Calculated properties

Hf$_{2}$Zr$_{2}$SnS$_{10}$ (P$\bar{3}$m1), neutral antisite Sn on the Zr sublattice, pure-element reservoirs, 45-atom supercell
functional: PET-OMat-S+D3(BJ) (machine-learned potential)
formation energy: 3.96 eV

HfNbTi$_{2}$O$_{8}$ (P1), neutral vacancy on the Ti sublattice (site 2 of 2), pure-element reservoirs, 36-atom supercell
functional: r²SCAN
remark: doubtful: it includes the strain energy of another functional's geometry
formation energy: 7.59 eV

MoPtNi (Imm2), (100) surface plane, 4.0 Å thick
functional: PBEsol
surface energy: 2.75 J/m²

HfSSe (P3m1), two-dimensional crystal, 3-layer
functional: HSE06@PBE
remark: doubtful: the k-mesh, or the interpolation on it, may be too coarse
ionization energy: 6.12 eV

In5GaP3Sb3 (Pm)
functional: PBEsol
volume: 28.8 Å³ per atom

cubic ZnS, (110) surface plane, 5.7 Å thick
functional: r²SCAN
mean distance to the nearest neighbour: 2.275 Å
distance between the film's outermost nuclei: 4.040 Å
shortest distance between two atoms: 2.252 Å

PdAu$_{3}$ (I4/mmm), (100) surface plane, 4.1 Å thick
functional: PBEsol
density of states within about 0.2 eV of the Fermi level: 0.498 states/eV per atom

Ba2ZrSnO6 (P4/mmm)
functional: HSE06@PBE
calculated widest gap near the Fermi level: 4.057 eV
calculated gap between filled and empty levels: 4.057 eV
observed: BaZr0.5Sn0.5O3 (alloy, Pm-3m): band gap = 4.2 eV (UV-vis diffuse reflectance at room temperature)

NaSi2N3 (Cmc21), (110) surface, 9.5 Å film
functional: PBE
ionization energy: 4.46 eV

ordered PtGe$_{0.5}$Si$_{0.5}$ (Pmn2$_{1}$), Ga incorporated on the Ge sublattice, on 1 of 8 sublattice sites
functional: PET-OMAD-S (machine-learned potential)
substitution energy: -0.47 eV

khatyrkite (Al$_{2}$Cu)
functional: PBEsol
remark: doubtful: it includes the strain energy of another functional's geometry
formation energy: -0.17 eV per atom
observed: formation enthalpy = -9.75 kcal/mol (298 K)

BeTa$_{2}$ (I4/mcm), (101) surface plane, 5.7 Å thick
functional: PBEsol
mean distance to the nearest neighbour: 2.435 Å
distance between the film's outermost nuclei: 4.150 Å
shortest distance between two atoms: 2.348 Å

Ga$_{2}$AlAs$_{3}$, thin (11$\bar{2}$0)-oriented layer, film thickness ~8 Å, {110}-oriented with respect to the parent cubic axes, Sb in place of the outermost As
functional: LDA
ionization energy: 4.70 eV

ordered Zn$_{0.5}$Cd$_{0.5}$Te (I$\bar{4}$2d), (110) surface plane, 8.9 Å thick
functional: PBE0@PBE
ionization energy: 6.08 eV

SrCo$_{2}$As$_{2}$ (I4/mmm), (101) surface plane, 11.3 Å thick
functional: AM05
magnetic moment: 0.00 μB per atom

HfZrO4 (Pc), neutral O vacancy (site 1 of 4), 24-atom cell
functional: HSE06
calculated widest gap near the Fermi level: 3.336 eV
calculated gap between filled and empty levels: 1.839 eV

MgCu4Sn (F-43m), Pd substituting for Cu, 1 in 16
functional: PBEsol
density of states within about 0.4 eV of the Fermi level: 0.257 states/eV per atom

GeSi$_{3}$C$_{3}$Sn (P3m1), neutral vacancy on the Si sublattice (next to 3 C), pure-element reservoirs, 32-atom supercell
functional: LDA
remark: doubtful: it includes the strain energy of another functional's geometry
formation energy: -0.56 eV

Ta$_{5}$Nb$_{3}$C$_{2}$N$_{2}$ (Pm)
functional: MS2
density of states within about 0.4 eV of the Fermi level: 0.374 states/eV per atom

In$_{2}$GaAlN$_{4}$ (Pm)
functional: PBE
lattice constant a: 5.414 Å
lattice constant b: 3.355 Å
lattice constant c: 5.917 Å

ordered Hf$_{0.5}$Ti$_{0.5}$O$_{2}$ (I4$_{1}$/amd)
functional: PET-MAD-S 1.6 (machine-learned potential)
volume: 12.1 Å³ per atom

ZrPt3Si4 (Pm), neutral Zr vacancy, 32-atom cell
functional: r²SCAN
mean outward shift of the defect site's first shell of neighbours: -0.159 Å
largest shift of a host atom: 0.444 Å

La3Ti2AlO9 (P-3m1)
functional: PBE
formation energy: -3.21 eV per atom

InGa$_{3}$AlP$_{2}$As$_{3}$ (Cm)
functional: r²SCAN
density: 4.650 g/cm³
mean distance to the nearest neighbour: 2.413 Å
lattice constant a: 20.80 Å
lattice constant b: 4.010 Å
lattice constant c: 5.675 Å
β of the conventional cell: 105.8 °